Simulation summary

| compound | symmetry | case | theory | remark | electron affinity χ [eV] | measured |
|---|---|---|---|---|---|---|
| (010) AlIn2P2Sb surface | Imm2 | 10.6 Å film | r²SCAN | - | 4.2 | - |
| 4H-SiC | P63mc | (10-10) surface, 5.3 Å film, hydrogen-capped | PBEsol | - | 2.0 | - |
| SnGeS2 | Pmc21 | sheet, 3 layers | rev-vdW-DF2 | doubtful | 3.4 | - |
| MoReS2Te2 | Imm2 | (110) surface, 10.0 Å film | PBEsol | - | 4.6 | - |
| (11-20) Si3Sn surface | P3m1 | 12.2 Å film, hydrogen-capped | PBE | - | 3.6 | - |
| 2H-molybdenum ditelluride | P63/mmc | atomically thin sheet, 1 layer | HSE06@PBE | - | 3.3 | MoTe2 (P63/mmc): electron affinity 4.14 eV (film, 5.6 nm, UPS valence edge combined with the Tauc gap) |
| (11-20) Cd2MgTe3 surface | P3m1 | 4.7 Å film | r2SCAN+D4 | - | 3.2 | - |
| (10-10) hexagonal cadmium sulfide surface | - | 14.6 Å film | r²SCAN | - | 4.4 | CdS (P63mc): electron affinity 4.6 eV |
| AgAsO2 | C2 | (001) surface, 18.9 Å film | PBE | - | 2.8 | - |
| sellaite (magnesium fluoride) | - | (001) surface plane, 6.0 Å film | LDA | - | 2.3 | - |
| (10-10) As2Ga3P surface | P63mc | 6.8 Å film | PBE | - | 3.9 | - |
| (010) BiGe2SbTe5 surface | Cm | 12.3 Å film | TPSS | - | 4.0 | - |
| (11-20) MgSe2Zn surface | P3m1 | 4.1 Å film | PBE0@PBE | - | 2.7 | - |
| r-boron nitride | R3m | atomically thin sheet, 2 layers | optB86b-vdW | doubtful | 1.6 | BN (cubic, F-43m): electron affinity -0.3 eV |
| Al2SSe | - | atomically thin sheet | HSE06 | - | 3.7 | - |
| (11-20) Al2NP surface | R3m | 6.9 Å film | HSE06 | - | 3.5 | - |